First-principles data

We ran r2SCAN on Cu2Pd3Zn (P-3m1) and found that its density of states within about 0.4 eV of the Fermi energy is 0.225 states/eV per atom.

We ran HSE06 on Zn3CoMg2 (R-3m) and found that its density of states within about 0.4 eV of the Fermi energy is 0.378 states/eV per atom.

We ran PBEsol on VCoS3 (P21/m) and found that its density of states within about 0.4 eV of the Fermi energy is 0.523 states/eV per atom.

We ran r2SCAN on W3Pb (Pm-3n) and found that its density of states within about 0.4 eV of the Fermi energy is 0.557 states/eV per atom.

We ran HSE06 on SnCu4GeS2Te4 (Pmm2) (superlattice period 1 + 1) and found that its density of states within about 0.4 eV of the Fermi energy is 0.143 states/eV per atom.

When L12 SnNi3 (Pm-3m) is calculated with MS2, the density of states within about 0.4 eV of the Fermi energy is 0.732 states/eV per atom.

We ran AM05 on A15 Nb3Te and found that its density of states within about 0.4 eV of the Fermi energy is 0.510 states/eV per atom.

When Pd2MnSi (Cmcm) is calculated with PBEsol, the density of states within about 0.4 eV of the Fermi energy is 0.425 states/eV per atom, the spin polarization ratio near the Fermi energy is -23.90 % and the largest local magnetic moment (spin contribution) is 3.725 Bohr magnetons.

We ran r2SCAN on ZrTiMo2Mg2C2 (P3m1) (1 + 1 superlattice) and found that its density of states within about 0.4 eV of the Fermi energy is 0.659 states/eV per atom.

When InCr4 (I4/m) is calculated with r2SCAN (remark: not the ground state; doubtful), the density of states within about 0.4 eV of the Fermi energy is 0.742 states/eV per atom.

We ran WC on Heusler TiCo2Sn (Fm-3m) and found that its density of states within about 0.4 eV of the Fermi energy is 0.587 states/eV per atom, its spin polarization ratio near the Fermi energy is -3.70 % and its largest local magnetic moment (spin contribution) is 0.940 Bohr magnetons. Measurements on it find an ordered moment of 1.03 μB (for Co, Moment per Co).

When In4Ir (Fmmm) is calculated with r2SCAN, the density of states within about 0.4 eV of the Fermi energy is 0.561 states/eV per atom.

When YGe2 (C2/m) is calculated with vdW-DF-C09, the density of states within about 0.4 eV of the Fermi energy is 0.442 states/eV per atom.

We ran MVS on GaTi2Ge (P63/mmc) and found that its density of states within about 0.4 eV of the Fermi energy is 0.504 states/eV per atom.

We ran HSE12 on ZnMgSrBaN (Pmm2) (superlattice period 2 + 2) and found that its density of states within about 0.4 eV of the Fermi energy is 0.514 states/eV per atom.

We ran OFR2 on UCo2Ni2Sn (Imm2) (1 + 1 superlattice) and found that its density of states within about 0.4 eV of the Fermi energy is 1.511 states/eV per atom.

When Ru3AsP (P3m1) (1 + 1 superlattice) is calculated with LDA, the density of states within about 0.4 eV of the Fermi energy is 0.643 states/eV per atom.

When FeB-type ZrGe is calculated with r2SCAN, the density of states within about 0.4 eV of the Fermi energy is 0.298 states/eV per atom.

When Sn2Rh3Ir3 (R-3m) (superlattice period 1 + 1) is calculated with PBEsol, the density of states within about 0.4 eV of the Fermi energy is 1.053 states/eV per atom.

When CrFeIr6 (P4/mmm) (1 + 1 superlattice) is calculated with SCAN, the density of states within about 0.4 eV of the Fermi energy is 0.682 states/eV per atom, the spin polarization ratio near the Fermi energy is 37.17 % and the largest local magnetic moment (spin contribution) is 3.212 Bohr magnetons.

We ran r2SCAN+D3(BJ) on Pt2TeSeS2 (P3m1) (superlattice period 1 + 1) and found that its density of states within about 0.4 eV of the Fermi energy is 0.225 states/eV per atom.

We ran LDA on MnCoNi2 (P4/mmm) and found that its density of states within about 0.4 eV of the Fermi energy is 1.471 states/eV per atom, its spin polarization ratio near the Fermi energy is 27.55 % and its largest local magnetic moment (spin contribution) is 2.316 Bohr magnetons.

When SnIr4Sc2Ge (P4/nmm) (superlattice period 2 + 2) is calculated with BEEF-vdW (remark: doubtful: the k-mesh, or the interpolation on it, may be too coarse), the density of states within about 0.4 eV of the Fermi energy is 0.200 states/eV per atom.

We ran LDA on ZrSc2O (P63/mmc) and found that its density of states within about 0.4 eV of the Fermi energy is 0.935 states/eV per atom.